{"compound": "wurtzite ZnO", "space_group": "P63mc", "method": "PBE0", "calculated Eg [eV]": 3.19, "experimental value": "band gap = 3.44 eV (wurtzite, low temperature)"}
{"compound": "CaGa2O4 (calcium gallate)", "space_group": "Pna21, No. 33", "method": "HSE06+D3", "calculated Eg [eV]": 4.96}
{"compound": "Cs1 Se3 Y1 Zn1", "space_group": "Cmcm, No. 63", "system": "r2SCAN+rVV10 optimized structure", "method": "r²SCAN with its own U and V", "calculated Eg [eV]": 2.86, "experimental value": "band gap = 2.29 eV ((001) face, optical)"}
{"compound": "spinel cadmium indate", "system": "based on the r2SCAN crystal structure", "method": "r²SCAN0", "calculated Eg [eV]": 3.57}
{"compound": "half-Heusler HfCoSb", "method": "HSE06", "calculated Eg [eV]": 1.50}
{"compound": "O11 Pr2 Te4", "space_group": "C2/c, No. 15", "system": "based on the r2SCAN crystal structure", "method": "G0W0 from PBE", "remark": "4f levels left out", "calculated Eg [eV]": 5.12}
{"compound": "In1 Rb1 S2", "space_group": "C2/c, No. 15", "method": "HSE06+D3", "calculated Eg [eV]": 3.38}
{"compound": "Ge1 In2 Li2 S6", "space_group": "Cc, No. 9", "system": "based on the r2SCAN crystal structure", "method": "HISS", "calculated Eg [eV]": 3.57, "experimental value": "band gap = 3.45 eV"}